Simulation summary

With PBEsol, we obtain for tetragonal BAlP2 [P-4m2] a crystal density of 2.639 g/cm³, a mean nearest-neighbour distance of 2.110 Å, a length of lattice vector a of 3.469 Å, a c of 5.215 Å and a mean distance d_avg of the 4 nearest atoms from the B site of 2.043 Å. With PBE, we obtain for hexagonal ordered Si0.5Sn0.5 [P6_3mc] a crystal density of 4.380 g/cm³, a mean nearest-neighbour distance of 2.621 Å, a length of lattice vector a of 4.274 Å, a c of 7.035 Å and a minimum distance from Sn to any other atom of 2.621 Å. With PBE, we obtain for trigonal PbHg5Se6 [P3m1] a crystal density of 7.200 g/cm³, a mean nearest-neighbour distance of 2.730 Å, a length of lattice vector a of 4.450 Å, a c of 22.65 Å and a mean distance d_avg of the 4 nearest atoms from the Hg site of 2.722 Å. As measured, CaGe (Cmcm) has a = 4.57, b = 10.832, c = 3.998 Å (single crystal, 200 K, single-crystal X-ray diffraction, on the paper's own axes). With LDA, we obtain for CaGe [Cmcm] a crystal density of 4.061 g/cm³, a mean nearest-neighbour distance of 2.787 Å, a length of lattice vector a of 4.431 Å, a unit-cell parameter b of 10.58 Å, a c of 3.934 Å and a mean distance d_avg of the 15 nearest atoms from the Ca site of 3.439 Å. With PBEsol, we obtain for monoclinic YSc2In3N6 [C2] a crystal density of 6.759 g/cm³, a mean nearest-neighbour distance of 2.271 Å, a length of lattice vector a of 5.709 Å, a unit-cell parameter b of 9.771 Å, a c of 5.679 Å and a lattice parameter β (conventional cell) of 109.6 degrees. With r2SCAN, we obtain for Cd3SeTe2 [P-6m2] a crystal density of 6.918 g/cm³, a mean nearest-neighbour distance of 2.969 Å, a length of lattice vector a of 4.173 Å, a c of 10.69 Å and a first-shell ⟨d⟩ at the Cd site of 3.024 Å. With PBEsol, we obtain for LiLu4AlS8 [F-43m] a crystal density of 5.325 g/cm³, a mean nearest-neighbour distance of 2.429 Å, a length of lattice vector a of 10.73 Å and a first-shell ⟨d⟩ at the S site of 2.497 Å. With PBEsol, we obtain for orthorhombic MnGa6 [Cmcm] a crystal density of 7.260 g/cm³, a mean nearest-neighbour distance of 2.504 Å, a length of lattice vector a of 7.504 Å, a unit-cell parameter b of 6.467 Å, a c of 8.923 Å and a mean distance d_avg of the 11 nearest atoms from the Ga site of 2.791 Å. Calculations on rhombohedral HgPI [R3m] with PBE+D3(BJ) yield a crystal density of 6.485 g/cm³, a mean nearest-neighbour distance of 2.531 Å, a length of lattice vector a of 4.404 Å, a c of 16.40 Å and a first-shell ⟨d⟩ at the I site of 2.517 Å. Calculations on hexagonal Y2AuP3 [P-6m2] with PBEsol yield a crystal density of 6.300 g/cm³, a mean nearest-neighbour distance of 2.696 Å, a length of lattice vector a of 3.877 Å, a c of 9.470 Å and a mean distance d_avg of the 6 nearest atoms from the Au site of 2.583 Å. Experimentally, ZrRu (Pm-3m) has a = 3.25 Å (diffraction). With LDA, we obtain for B2 ZrRu [Pm-3m] a crystal density of 9.714 g/cm³, a mean nearest-neighbour distance of 2.774 Å, a length of lattice vector a of 3.203 Å and a mean distance d_avg of the 8 nearest atoms from the Zr site of 2.774 Å. Calculations on trigonal In2GaAs3 [P3m1] with LDA yield a crystal density of 5.646 g/cm³, a mean nearest-neighbour distance of 2.520 Å, a length of lattice vector a of 4.169 Å, a c of 10.24 Å and a mean distance d_avg of the 4 nearest atoms from the As site of 2.557 Å.